Calculated properties

We ran Stillinger-Weber (force field) on monoclinic Hg<sub>4</sub>SeTe<sub>2</sub>S (Pm) and found that its isotropic aggregate V<sub>S</sub> is 1.445 km s⁻¹ and its Debye temperature Θ<sub>D</sub> from the average sound velocity is 155.8 K.

When the (11-20) surface of RhCo2 (P-3m1) (6.5 Å film) is calculated with PBE, the density of states within about 0.2 eV of the Fermi energy is 1.316 states/eV per atom, the DOS spin polarization near E<sub>F</sub> is -47.66 % and the highest spin magnetic moment among all atomic sites is 1.930 Bohr magnetons.

We ran PBE on trigonal Li<sub>6</sub>CdTl<sub>5</sub> (P3m1) and found that its density of states within about 0.4 eV of the Fermi energy is 0.333 states/eV per atom.

We ran PET-MAD-S 1.6 (machine-learned potential) on tetragonal NaAg<sub>2</sub>CuI<sub>4</sub> (P-42m) and found that its G<sub>H</sub> is 4.41 GPa, its E<sub>VRH</sub> is 12.50 GPa and its ω<sub>max</sub>(Γ) of the simulation cell is 171.5 cm^-1.

When CrMnTe2 (R3m) is calculated with MACE-MPA-0 (machine-learned potential), the formation energy from the elements is 0.0 eV atom⁻¹.

When rhombohedral Si<sub>2</sub>GeSn (R3m) is calculated with LDA (remark: doubtful: the gap is so narrow that the bands may be crossed or inverted), the computed band gap is 0.1 eV.

We ran HSE06@PBE on the (110) surface of zinc-blende GaAs (F-43m) (12.2 Å film) and found that its computed lowest direct band-gap energy E<sub>dir</sub> is 1.457 eV. Experiment gives bulk GaAs (sphalerite, F-43m) a band gap of 1.42 eV (298 K).

When rhombohedral CoNi (11-20) (R-3m) (3.7 Å thick film) is calculated with PET-OMat-S (machine-learned potential), the surface formation energy is 2.4 J/m2.

When a neutral vacant Al site (Va<sub>Al</sub>) in monoclinic Li<sub>2</sub>GaAlO<sub>4</sub> (C2/m) (32-site supercell) is calculated with PBEsol, the total magnetization of the cell is 3 Bohr magnetons and the highest spin magnetic moment among all atomic sites is 0.355 Bohr magnetons.

We ran SevenNet-0 (machine-learned potential) on orthorhombic CoCuSi<sub>2</sub> (100) (Pmn2<sub>1</sub>) (5.1 Å thick film) and found that its surface formation energy is 1.3 J/m2.

When AsCl5FKRb2 (I4mm) is calculated with r²SCAN, the formation energy from the elements is -1.8 eV atom⁻¹.

We ran PBE on a nanosheet of Ga<sub>2</sub>TeSe (remark: doubtful) and found that its VBM depth below vacuum is 5.2 eV.

When the (001) surface of SrNiO2 (Cmcm) (3.7 Å film) is calculated with r2SCAN+rVV10, the highest spin magnetic moment among all atomic sites is 1.425 Bohr magnetons.

We ran r²SCAN on trigonal SrAl<sub>2</sub>Si<sub>2</sub> (10-11) (P-3m1) (6.5 Å thick film) and found that its VBM depth below vacuum is 3.6 eV.

When Fe2P-type dipalladium silicide is calculated with SevenNet-0 (machine-learned potential) (remark: doubtful: it relaxed to a cell whose proportions differ from the given one's by over 8%), the volume per atom is 15 Å³/atom. Measurements on it find a volume of 13.94 Å³/atom (diffraction).

We ran PBE on monoclinic InAlGaN<sub>3</sub> (Cm) and found that its volume per atom is 13 Å³/atom.

We ran PBE0 on tetragonal AlP (aluminium phosphide) (I-4m2) (biaxially strained by -0.8% in the (001) plane) and found that its computed largest gap near E<sub>F</sub> is 3.110 eV and its computed energy separation between the highest filled and lowest empty states is 3.110 eV. When unstrained AlP (F-43m) is measured, the band gap is 2.45 eV (300 K, indirect absorption edge).

When W-site Mo (Mo<sub>W</sub>) in rhombohedral Na<sub>2</sub>SnWO<sub>6</sub> (R-3) (1 out of 4) is calculated with BLYP, the computed largest gap near E<sub>F</sub> is 2.431 eV and the computed energy separation between the highest filled and lowest empty states is 2.431 eV.

We ran PBEsol on bcc indium metal and found that its density of states within about 0.2 eV of the Fermi energy is 0.471 states/eV per atom and its average band velocity magnitude at E<sub>F</sub> is 14.85 10⁵ m/s.

We ran MACE-MPA-0 (machine-learned potential) on orthorhombic Y<sub>2</sub>AlSi<sub>2</sub> (100) (Immm) (6.1 Å thick film) and found that its surface formation energy is 1.3 J/m2.

We ran PET-OMat-S (machine-learned potential) on monoclinic Sc<sub>2</sub>AlIn<sub>3</sub>N<sub>6</sub> (P2/m) (remark: doubtful: the cell and its end members may not have kept one structure) and found that its ΔE<sub>mix</sub> vs. P2/m ScInN<sub>2</sub> and P2/m AlInN<sub>2</sub> is 18.29 meV atom⁻¹.

When a nanosheet of Hf<sub>3</sub>GeSe<sub>6</sub>S<sub>2</sub> is calculated with PBE, the work function is 5.9 eV.

When the (100) surface of Ti4O5 (I4/m) (13.3 Å film) is calculated with LDA, the density of states within about 0.2 eV of the Fermi energy is 0.454 states/eV per atom.

We ran rev-vdW-DF2 on a sheet of MnBi2S2Te2 (R3m) (1 layer) (remark: doubtful) and found that its EA is 4.5 eV.